DFT results

[GGA-PBEsol] MgZnHf4N6I2 (space group I4/mmm): formation energy = -1.21 eV atom⁻¹
[r²SCAN] AlN(001) surface (space group #225), 14.2 Å film: γ_surf = 1.55 J/m^2
[GGA-PBE] PdNiSi2(010) surface (space group #11), 10.2 Å film (remark: doubtful: it includes the strain energy of another functional's geometry): γ_surf = 1.62 J/m^2
[GGA-PBEsol] Mg2BVO6 (space group #146): cell length a = 4.809 Å, lattice constant c = 14.23 Å
[GGA-PBEsol] Ta2TiC3 (space group #139), Ti-site Zr (Zr_Ti), 1 in 5: N(E) within ~0.4 eV of E_F = 0.305 states/eV per atom
[PBE+D3(BJ)] CdI2-type MgBr2 (space group #164), freestanding sheet, 4 layers: cleaving energy = 0.22 J/m^2
[PBE+D3(BJ)] TaSe2 (space group P63/mmc), sheet, 2 layers: cleaving energy = 0.57 J/m^2
[PET-OMat-S (machine-learned potential)] Pb3CdSe2Te2 (space group R3m): elastic stiffness coefficient c44 = 17.54 GPa
[PBE+D3(BJ)] Ta2PdS6 (space group C2/m): V/N = 18.7 Å3/atom; vs experimental value: volume 19.25 Å³/atom (diffraction)
[GGA-PBE] ordered Mg0.2Cd0.8Se0.6Te0.4(11-20) surface (space group #160), 8.8 Å film: electron affinity (EA) = 4.00 eV
[revPBE+D3(BJ)] Ga3TeSe2, freestanding sheet (remark: doubtful: it includes the strain energy of another functional's geometry): mixing energy relative to isostructural GaSe and GaTe sheets = 5.176 meV per atom
[GGA-PBEsol] B1 BaTe(110) surface, 4.9 Å film: electron affinity (EA) = 2.15 eV; vs experimental value: BaTe (cubic, Fm-3m): electron affinity 1.43 eV (298 K)